Computed values

## Pd3Mg (space group Pmmn), at 3 GPa
DFT (r2SCAN) results
lattice constant a: 4.512 Å
lattice constant b: 5.597 Å
lattice constant c: 4.749 Å
density: 9.514 g/cm³
mean distance to the nearest neighbour: 2.743 Å
shortest distance from Pd to its first shell of neighbours: 2.741 Å

## C4Cl4S3 (space group P-1)
rVV10 results
lattice constant a: 7.493 Å
lattice constant b: 7.814 Å
lattice constant c: 8.521 Å
density: 2.126 g/cm³
mean distance to the nearest neighbour: 1.675 Å

## EuCsTe2 (space group P63/mmc)
DFT (PBEsol) results
lattice constant a: 4.599 Å
lattice constant c: 17.45 Å
density: 5.613 g/cm³
mean distance to the nearest neighbour: 3.302 Å
shortest distance from Cs to its first shell of neighbours: 3.767 Å
longest distance from Cs to its first shell of neighbours: 3.767 Å

## Rb2RuI6 (space group Fm-3m)
DFT (r2SCAN) results
lattice constant a: 11.32 Å
density: 4.737 g/cm³
mean distance to the nearest neighbour: 2.996 Å

## MgSn5O6 (space group P4mm), at 3 GPa
r2SCAN+rVV10 results
lattice constant a: 3.792 Å
lattice constant c: 13.31 Å
density: 6.194 g/cm³
mean distance to the nearest neighbour: 2.141 Å

## Lu2Ba3Se6 (space group I4/mmm)
DFT (PBEsol) results
lattice constant a: 5.234 Å
lattice constant c: 25.58 Å
density: 5.856 g/cm³
mean distance to the nearest neighbour: 2.784 Å

## Mn2FePtPd2 (space group P4mm)
DFT (r2SCAN) results
remark: not the ground state
lattice constant a: 2.867 Å
lattice constant c: 10.67 Å
density: 10.87 g/cm³
mean distance to the nearest neighbour: 2.681 Å
shortest distance from Fe to its first shell of neighbours: 2.654 Å
longest distance from Fe to its first shell of neighbours: 2.867 Å

## CoIr3 (space group C2/m), ↑↑ spin arrangement
DFT (PBEsol) results
lattice constant a: 8.776 Å
lattice constant b: 2.679 Å
lattice constant c: 4.583 Å
density: 19.92 g/cm³
mean distance to the nearest neighbour: 2.627 Å

## AlB2N3 (space group P-6m2)
r2SCAN+rVV10 results
lattice constant a: 2.715 Å
lattice constant c: 19.72 Å
density: 2.392 g/cm³
mean distance to the nearest neighbour: 1.587 Å

## C12Cl8N4S2 (space group C2/m)
r2SCAN+D3(BJ) results
lattice constant a: 9.967 Å
lattice constant b: 6.613 Å
lattice constant c: 13.18 Å
density: 2.096 g/cm³
mean distance to the nearest neighbour: 1.493 Å
β of the conventional cell: 91.49 °

## GaAgS2 (space group P3m1)
hybrid DFT (HSE06) results
lattice constant a: 3.576 Å
lattice constant c: 6.856 Å
density: 5.288 g/cm³
mean distance to the nearest neighbour: 2.446 Å
shortest distance from Ag to its first shell of neighbours: 2.440 Å
longest distance from Ag to its first shell of neighbours: 2.690 Å
observed: GaAgS2 (chalcopyrite, I-42d): density = 4.72 g/cm³ (X-ray)

## Al7P2As3Sb2 (space group Cm)
DFT (r2SCAN) results
lattice constant a: 29.13 Å
lattice constant b: 4.072 Å
lattice constant c: 5.747 Å
density: 3.573 g/cm³
mean distance to the nearest neighbour: 2.452 Å
β of the conventional cell: 101.4 °

## AlCo2RuC (space group P4/mmm)
DFT (PBEsol) results
lattice constant a: 3.705 Å
lattice constant c: 3.954 Å
density: 7.890 g/cm³
mean distance to the nearest neighbour: 2.031 Å

## Al4GaN2P3 (space group I-4m2)
DFT (r2SCAN) results
lattice constant a: 3.577 Å
lattice constant c: 24.57 Å
density: 3.154 g/cm³
mean distance to the nearest neighbour: 2.120 Å

## Mo3Ti (space group Fm-3m), (111) plane strained biaxially by +1%
DFT (r2SCAN) results
lattice constant a: 6.314 Å
density: 8.861 g/cm³
mean distance to the nearest neighbour: 2.693 Å
shortest distance from Ti to its first shell of neighbours: 2.695 Å
longest distance from Ti to its first shell of neighbours: 2.747 Å
strain normal to the (111) plane: -1.193 %

## SrBiO3 (space group P21/c)
hybrid DFT (HSE06) results
lattice constant a: 5.942 Å
lattice constant b: 6.113 Å
lattice constant c: 10.35 Å
density: 7.423 g/cm³
mean distance to the nearest neighbour: 2.211 Å
β of the conventional cell: 124.9 °
observed: a = 5.948 Å (diffraction refinement in P21/n, on the paper's own axes)